Simulation summary

MACE-MPA-0 (machine-learned potential) run on hexagonal Ti2TaC (P6_3/mmc, #194) (remark: doubtful: the cell is unstable against strain in DFT) finished: bulk modulus = 182 GPa
GGA-PBEsol run on rhombohedral Ag3SeF (R3, #146) finished: hole mass (harmonic mean over directions) = 0.681 m_e, shear modulus (Hill average) = 13.26 GPa, Young's modulus (Hill average) = 36.58 GPa, elastic constant C11 = 85.70 GPa, elastic constant C12 = 58.54 GPa
Stillinger-Weber (force field) run on wurtzite ZnS (P63mc), +1% biaxial strain in the (10-10) plane finished: volume = 19.9 Å³ per atom [expt.: unstrained ZnS (P63mc): volume = 19.81 Å³/atom (diffraction)]
GGA-PBEsol run on rhombohedral InPd5 (R32, #155) finished: density of states within about 0.2 eV of the Fermi level = 0.853 states/eV per atom, shear modulus (Hill average) = 53.73 GPa, Young's modulus (Hill average) = 146.8 GPa, elastic constant C11 = 270.5 GPa, elastic constant C12 = 154.9 GPa, elastic constant C13 = 126.2 GPa
MS2 run on tetragonal MgCu2GeTe4 (I-42m, #121) finished: hole mass (harmonic mean over directions) = 0.141 m_e
GFN1-xTB (tight binding) run on trigonal GeSi10C (P3m1, #156), under biaxial strain of -1% in the (0001) plane finished: energy relative to the unstrained cell = 2.678 meV/atom, mean in-plane stress, positive in tension = -2.116 GPa
r²SCAN run on Mg2PtSn (P63/mmc) finished: density = 7.721 g/cm³, mean distance to the nearest neighbour = 2.712 Å, lattice constant a = 4.611 Å, lattice constant c = 8.466 Å, mean distance from the Sn site to its 3 nearest neighbours = 2.662 Å
DD-RSH-CAM run on cubic TaTl3S4 (I-43m, #217) finished: computed smallest direct gap = 3.359 eV [expt.: band gap = 2.7 eV (optical absorption edge)]
r²SCAN run on orthorhombic Cu3AsS4 (remark: without LO-TO splitting) finished: top optical phonon = 348 cm⁻¹
v2-sregTM run on L12 Pt3Cr (Pm-3m, #221) finished: density of states within about 0.4 eV of the Fermi level = 1.084 states/eV per atom, spin polarisation near the Fermi level = 54.19 %, largest spin moment on one atom = 2.848 μB [expt.: ordered moment = 2.22 μB (for Cr, 300 K, ordered alloy)]
mTASK run on monoclinic K2CsH6N3 (Cm, #8) finished: computed band gap = 5.98 eV
GGA-PBEsol run on orthorhombic AgIr2Ca2 (Immm, #71) finished: volume = 20.8 Å³ per atom